| Formula | Symmetry | Case | Functional | Remark | Result | experiment |
|---|---|---|---|---|---|---|
| LiCuIn₂ | F4̄3m, cubic | - | PET-MAD-S 1.6 (machine-learned potential) | - | elastic constant C11 41.71 GPa; elastic constant C12 61.54 GPa; elastic constant C44 11.96 GPa | - |
| Fe₄CoPt₅ | P4/mmm, tetragonal | -2.25% uniaxial strain along [100] | PET-OMat-S (machine-learned potential) | - | volume 12.9 Å³ per atom | - |
| Hf₄TiC₅ | Immm, orthorhombic | -0.8% biaxial strain in the (100) plane | MACE-MPA-0 (machine-learned potential) | - | energy relative to the unstrained cell 2.928 meV/atom; mean in-plane stress, positive in tension -4.856 GPa | - |
| HfTi₃O₈ | C2/m, monoclinic | -1.5% uniaxial strain along [010] | GFN1-xTB (tight binding) | doubtful | mean electron effective mass 1.37 electron masses | - |
| BiSbTe₃ | Immm, orthorhombic | - | r2SCAN | - | lattice constant a 4.370 Å; lattice constant b 6.422 Å; lattice constant c 23.61 Å; density 7.153 g/cm³; mean distance to the nearest neighbour 3.089 Å | - |
| cadmium bromide | - | ultrathin sheet | r2SCAN | - | ionization potential 7.63 eV | - |
| Ba₃ZrSn₂O₉ | P3̄m1, trigonal | - | PBE | - | shear modulus (Hill average) 88.33 GPa; Young's modulus (Hill average) 219.0 GPa; elastic constant C11 257.6 GPa; elastic constant C12 81.32 GPa; elastic constant C13 82.18 GPa | - |
| Pd₄GeSn | P6̄m2, hexagonal | - | MACE-MPA-0 (machine-learned potential) | - | volume 16.4 Å³ per atom | - |
| Bi₂ScAlO₆ | R3, rhombohedral | - | RPBE | doubtful | hole mass (harmonic mean over directions) 1.814 m_e | - |
| HfZn₂Ge | P4/mmm, tetragonal | - | PBEsol | - | lattice constant a 3.907 Å; lattice constant c 4.141 Å; density 10.03 g/cm³; mean distance to the nearest neighbour 2.763 Å | - |
| NbWO₅ | I4mm, tetragonal | - | MACE-MPA-0 (machine-learned potential) | without LO-TO splitting | highest zone-center phonon frequency 848 cm⁻¹ | - |
| MoCo2B4 | Immm | -1% uniaxial strain along [001] | LDA | - | volume 7.8 Å³ per atom | unstrained MoCo2B4 (Immm): volume = 8.34 Å³/atom (diffraction) |
| K2AuSbCl6 | Fm-3m | - | LAK | - | hole mass (harmonic mean over directions) 0.302 m_e | - |
| AgPd2Sn | F-43m | - | LDA | - | density of states within about 0.2 eV of the Fermi level 0.374 states/eV per atom; mean Fermi velocity 9.649 10⁵ m/s | - |
| face-centered cubic silver | - | - | PBEsol | - | mean Fermi velocity 14.17 10⁵ m/s; shear modulus (Hill average) 35.70 GPa; Young's modulus (Hill average) 97.41 GPa; Poisson's ratio (Hill average) 0.364; longitudinal speed of sound in a polycrystal 3.937 km/s; transverse speed of sound in a polycrystal 1.820 km/s | shear modulus = 30.3 GPa (293 K, isotropic aggregate), Young's modulus = 75 GPa (fcc), Poisson's ratio = 0.379 (polycrystal, drawn rod, static lateral contraction), longitudinal speed of sound = 3704 m/s (isotropic, derived from tabulated elastic moduli), transverse speed of sound = 1590 m/s (from measured elastic properties) |
| In₃GaS₄ | P3m1, trigonal | - | PET-OMat-S+D3(BJ) (machine-learned potential) | - | bulk modulus 30 GPa | - |
| Cs₂SnBrI₅ | I4mm, tetragonal | - | vdW-DF | doubtful: the gap is so narrow that the bands may be inverted | hole mass (harmonic mean over directions) 0.914 m_e | - |
| Lu₁₂FeNi₂Ga₂ | I4/mmm, tetragonal | - | PBE | - | largest spin moment on one atom 0.000 μB | - |
| Li2TaNbO6 | C2 | +1.5% uniaxial strain along [010] | PBE | - | volume 12.7 Å³ per atom | - |
| SnGeO4 | C2/m | on the lattice of SnSiO4 | PBE | doubtful | hole mass (harmonic mean over directions) 2.642 m_e | - |
| HfWN2 | P-6m2 | - | LDA | - | density of states within about 0.2 eV of the Fermi level 0.410 states/eV per atom; mean Fermi velocity 6.075 10⁵ m/s | - |
| Au₂Cu | P3̄m1, trigonal | +1.5% biaxial strain in the (0001) plane | AM05 | - | volume 15.5 Å³ per atom | - |
| HfZrTi₂Si₈ | Amm2, orthorhombic | -2% biaxial strain in the (001) plane | r2SCAN | - | longest distance from Ti to its first shell of neighbours 2.779 Å; strain normal to the (001) plane 1.653 % | - |
| GaAlN₂ | P3m1, trigonal | -1% biaxial strain in the (0001) plane | PBE | - | volume 11.0 Å³ per atom | - |